Computed values

HSE06+BSE gives zinc-blende BeSe a refractive index at 589 nm including excitonic effects of 2.608.
MACE-MPA-0 (machine-learned potential) predicts that MgScAu2Si2 (space group P-6m2) has a bulk modulus B of 93 GPa.
rev-vdW-DF2 predicts that Ga4AlP2BiSb2 (space group Cm) has a calculated bandgap energy of 0.00 eV.
r²SCAN predicts that K2SeI4 (space group I4/mmm) (strained +3.38% in shear between [001] and [110]) (remark: without LO-TO splitting) has a highest Γ-point phonon frequency of 142 1/cm.
Measurements on unstrained TaLa3O7 (orthorhombic weberite, Cmcm) find a band gap of 4.6 eV. evGW0@r2SCAN gives weberite-type TaLa3O7 (+1% [100] uniaxial strain) a calculated bandgap energy of 5.73 eV.
HSE predicts that Ta3N5 (space group Cmcm) has a calculated smallest valence-to-conduction band gap at the same k-point of 2.485 eV.
GW (G₀W₀@HSE06) predicts that SbBr3 (space group P-1) (under an applied pressure of 4 GPa) has a calculated bandgap energy of 3.06 eV.
optB86b-vdW predicts that ordered Sn0.25Si0.75 (space group P2/m) (remark: doubtful: the gap is so narrow that the bands may be crossed or inverted) has a calculated bandgap energy of 0.08 eV.
SCAN predicts that CuAu-I-type PdMn (-2.25% [110] uniaxial strain) has a calculated bandgap energy of 0.00 eV.
WC+SOC gives Si4C3Ge (space group P-43m) (under an applied pressure of 3 GPa) a mean density of states in a window of roughly ±0.2 eV centred on EF of 0.135 states/eV per atom.
r2SCAN+D3(BJ) gives ordered SnS1.5Te0.5 (space group Pmn21) a crystal density of 4.933 g cm⁻³, an average nearest-neighbor distance of 2.625 Å, a lattice parameter a of 3.791 Å, a b lattice parameter of 6.498 Å, a c-axis lattice parameter of 12.61 Å and an average distance from Te to its 3 nearest neighbors of 2.860 Å.
MACE-MPA-0 (machine-learned potential) predicts that Cd7Se6Te (space group R3m) has a bulk modulus B of 38 GPa.
In the lab, unstrained AuAg3Se2 (I4132) shows a band gap of 0.9 eV (powder, diffuse reflectance). DFT-LDA gives AuAg3Se2 (space group R32) (same cell size and shape as Ag3AuS2) a calculated smallest valence-to-conduction band gap at the same k-point of 1.157 eV.
PET-OMat-S (machine-learned potential) predicts that Ru7PdSi4 (space group I-42m) (same cell size and shape as PdPt7Si4) (remark: without LO-TO splitting) has a highest Γ-point phonon frequency of 354 1/cm.
PET-OMat-S (machine-learned potential) predicts that AgPdGa (space group P-6m2) (remark: without LO-TO splitting) has a highest Γ-point phonon frequency of 203 1/cm.
rVV10 gives AlInS3 (space group C2/m) a cell volume per atom of 23.7 Å³ per atom.
r2SCAN+D3(BJ) predicts that Ga5InP3Sb3 (space group P3m1) (under an applied pressure of 1 GPa) has a cell volume per atom of 24.6 Å³ per atom.
r2SCAN+SOC predicts that ZnInMgSr (space group R3m) (same cell size and shape as SrMgAgZn) has a mean density of states in a window of roughly ±0.2 eV centred on EF of 0.555 states/eV per atom and an avg. Fermi velocity vF of 5.061 10⁵ m/s.
HSE predicts that Ag3Zn3Au2La4 (space group Fmm2) (remark: doubtful: the cell and its end members may not have kept one structure) has a La2AuAg3–La2AuZn3 mixing energy (Pmm2 endmembers as reference) of -14.93 meV atom⁻¹.
GGA-PBEsol predicts that GaSc2YN4 (space group Cmmm) (remark: without LO-TO splitting) has a highest Γ-point phonon frequency of 614 1/cm.
GGA-PBEsol predicts that ZnBeSe2 (space group R-3m) has a calculated bandgap energy of 0.00 eV.
TASK predicts that LiScSTe (space group R-3m) has a calculated smallest valence-to-conduction band gap at the same k-point of 2.258 eV.
r²SCAN predicts that BiInSe2 (space group R3m) has a lowest zone-centre optic mode frequency (negative when imaginary) of 46.57 1/cm.
HISS+SOC gives Li2InBiTe4 (space group P2/m) a cell volume per atom of 28.2 Å³ per atom.